Simulation summary

Formula, Symmetry, experiment, Theory, Remark, Result
NaZnP, P6_3/mmc, -, r2SCAN, -, theoretical E_g (direct) 1.64 eV
Nd2NiCoO6, P2_1/c, -, HSE06, 4f levels left out, theoretical E_g (direct) 1.96 eV
NbSe2Br2, P-1, -, HSE06, -, theoretical E_g (direct) 1.92 eV
CuAlTe2, I-42d, "band gap = 2.06 eV, band gap = 2.06 eV (chalcopyrite, 300 K)", HSE06, -, theoretical E_g (direct) 2.20 eV; theoretical band gap with SOC 1.99 eV
HoInTe2, R-3m, -, HSE06, 4f levels left out, theoretical E_g (direct) 1.31 eV
Ge4As2Te7, R-3m, -, HSE06, -, theoretical E_g (direct) 0.43 eV
HgGeS, P21/m, -, HSE06, -, theoretical E_g (direct) 1.78 eV; theoretical band gap with SOC 0.83 eV
K2Th2Se5, Cmce, -, HSE06, -, theoretical E_g (direct) 1.48 eV; theoretical band gap with SOC 1.25 eV
Ra2HoBiO6, Fm-3m, -, HSE06, 4f levels left out, theoretical E_g (direct) 3.43 eV
BiMg2VO6, Cmcm, "density = 5.093 g/cm³ (single crystal, calculated from X-ray cell, single-crystal X-ray diffraction)", HSE06, -, theoretical E_g (direct) 4.74 eV; density 5.04 g/cm^3; energy above the convex hull of competing phases 3 meV per atom
AlSbO4, Cmmm, -, HSE06, -, theoretical E_g (direct) 3.94 eV; theoretical band gap with SOC 3.95 eV; density 5.80 g/cm^3; energy above the convex hull of competing phases 8 meV per atom
ZrSnO4, P2/c, -, HSE06, -, theoretical E_g (direct) 5.46 eV
CuAlP2S6, C2, -, HSE06, -, theoretical E_g (direct) 2.79 eV
Ba7Ti6O19, C2/m, -, HSE06, -, theoretical E_g (direct) 3.81 eV
ordered AgIn0.5Al0.5Se2, I-4, -, HSE06, -, theoretical E_g (direct) 1.58 eV; theoretical band gap with SOC 1.52 eV
ordered Cd0.5Zn0.5GeP2, I-4, -, HSE06, -, theoretical E_g (direct) 1.91 eV